Computed values

PET-OMat-S (machine-learned potential) gives orthorhombic Sn₃SSeTe [Imm2] a lowest optical phonon at the zone centre (negative if imaginary) of -84.39 cm⁻¹. DFT (PBE) predicts that cubic Li₂TlAl [Fm-3m] has a volume of 18.3 Å³ per atom. DFT (PBEsol) predicts that rhombohedral ordered Mg₀.₅Zn₀.₅O [R3m] (+2.4% biaxial strain parallel to (0001)) (remark: without LO-TO splitting) has a highest zone-center phonon of 523 cm⁻¹. DFT (PBE) gives tetragonal Ni₄Ti₂V₂Ge₇ [I4/mmm] a magnetic moment of 0.09 μB per atom. PBE+D3(BJ) gives monoclinic WReSe₄ [Cm] (+1.6% biaxial strain parallel to (100)) a lattice constant a of 12.85 Å, a lattice constant b of 3.286 Å, a lattice constant c of 5.776 Å, a density of 9.456 g/cm³, a mean distance to the nearest neighbour of 2.517 Å and a shortest distance from Re to its first shell of neighbours of 2.494 Å. DFT (PBEsol) gives orthorhombic Zn₄Fe₄CO [Pmmm] a density of 7.035 g/cm³, a mean distance to the nearest neighbour of 2.098 Å, a lattice constant a of 3.825 Å, a lattice constant b of 3.873 Å, a lattice constant c of 8.172 Å and a mean distance from the Zn site to its 2 nearest neighbours of 1.984 Å. WC gives tetragonal Fe₅Pt₂Ni₃ [P4/mmm] a density of states within about 0.2 eV of the Fermi level of 0.712 states/eV per atom, a spin polarisation near the Fermi level of -45.37 % and a largest spin moment on one atom of 2.728 μB. SevenNet-0 (machine-learned potential) predicts that monoclinic K₄AgAuSbP [Cm] has a bulk modulus of 17 GPa. PBE+D3(BJ) gives Al4Te2SeS [P3m1] (remark: doubtful) a lattice constant c of 16.47 Å. r2SCAN+D3(BJ) predicts that trigonal Sc₃B₅N₈ [P3m1] has a density of 3.113 g/cm³, a mean distance to the nearest neighbour of 1.756 Å, a lattice constant a of 2.670 Å, a lattice constant c of 26.01 Å and a mean distance from the Sc site to its first shell of neighbours of 2.097 Å. DFT-LDA predicts that orthorhombic ordered Ta₀.₅Nb₀.₅N [Imm2] (remark: doubtful: it includes the strain energy of another functional's geometry) has an energy relative to the Pmm2 order of 3.726 meV/atom. rev-vdW-DF2 predicts that tetragonal BiScO₃ (bismuth scandate) [P4mm] (cell parameters taken from BiFeO₃) has a mean distance to the nearest neighbour of 2.035 Å and a mean distance from the Sc site to its 5 nearest neighbours of 1.990 Å. DFT (PBEsol) predicts that CoGe [Pm-3m] (on the lattice of CoFe) has a bulk modulus of 259 GPa. r2SCAN meta-GGA predicts that Li7Sn2 [Cmmm] has a lattice constant a of 9.764 Å, a lattice constant b of 13.76 Å, a lattice constant c of 4.693 Å, a density of 3.014 g/cm³, a mean distance to the nearest neighbour of 2.725 Å and a shortest distance from Sn to its first shell of neighbours of 2.812 Å. In experiments on it, a = 9.8, b = 13.8, c = 4.75 Å (diffraction, on the paper's own axes) and the density is 2.96 g/cm³ (orthorhombic, from lattice constants). rev-vdW-DF2 predicts that cubic PbI₄ (lead(IV) iodide) [P-43m] has a volume of 43.1 Å³ per atom. DFT (PBE) gives Hg3Zn2Se2Te3 [R3m] a volume of 31.4 Å³ per atom.